2H-WSe2 in P63/mmc | LDA | formation energy -0.61 eV/atom [expt.: formation enthalpy -190 kJ/mol (at 298 K)]
GaBP2 in P3m1 | revPBE | volume 16.6 Å³/atom
Rh-Pt compound RhPt in R-3m | vdW-DF-C09 | density of states within about 0.2 eV of the Fermi level 1.682 states/eV per atom | mean Fermi velocity 4.281 10⁵ m/s
cubic double perovskite Ba2CaMoO6, under biaxial strain of -3% in the (001) plane | PBE (remark: without LO-TO splitting) | highest zone-center phonon 828 cm-1 [expt.: unstrained Ba2CaMoO6 (Fm-3m): highest zone-centre phonon 802 cm⁻¹ (powder, Raman)]
rock-salt CaSe in Fm-3m, +2.25% shear strain between [001] and [110] | PBEsol | static dielectric constant 12.0 [expt.: unstrained CaSe (Fm-3m): static permittivity 7.8]
ZnNS3 in C2/m | vdW-DF-cx | theoretical band gap 0.00 eV
tungsten aluminum carbide (W4AlC3) in P63/mmc | PBE | volume 12.1 Å³/atom
rutile RuO2 | GFN1-xTB (tight binding) | volume 10.6 Å³/atom [expt.: volume 10.46 Å³/atom (diffraction)]
Sn5SSe9 in P3m1 | PBE+D3(BJ) | lattice constant a 3.824 Å | lattice constant c 29.92 Å | density 5.856 g/cm³ | mean distance to the nearest neighbour 2.713 Å
HfO2 in P42/nmc, +3% uniaxial strain along [001] | PBEsol (remark: doubtful) | static dielectric constant 102.8 [expt.: HfO2 (phase not stated): static permittivity 25 (gate dielectric)]
diamond cubic Si in Fd-3m | GW (G₀W₀@PBE) | theoretical band gap 1.18 eV [expt.: band gap 1.1 eV (diamond cubic)]
Fe9CoPd2 in P4/mmm, +0.75% biaxial strain in the (001) plane | PBEsol | magnetic moment 2.21 μB/atom
Fe-Co-Pd-Ni compound Fe2Co2PdNi3 in Pmm2, under biaxial strain of +2% in the (001) plane | EAM (force field) | volume 11.8 Å³/atom
gallium lutetium aluminum oxide (Ga2LuAlO6) in R3 | PBE | bulk modulus 174 GPa
Ba2Mn2Sb2O in P63/mmc | r2SCAN (remark: not the ground state) | volume 27.9 Å³/atom [expt.: volume 27.50 Å³/atom (diffraction)]
RuNi5Cu2Al8 in Cmmm | SCAN | density of states within about 0.4 eV of the Fermi level 0.361 states/eV per atom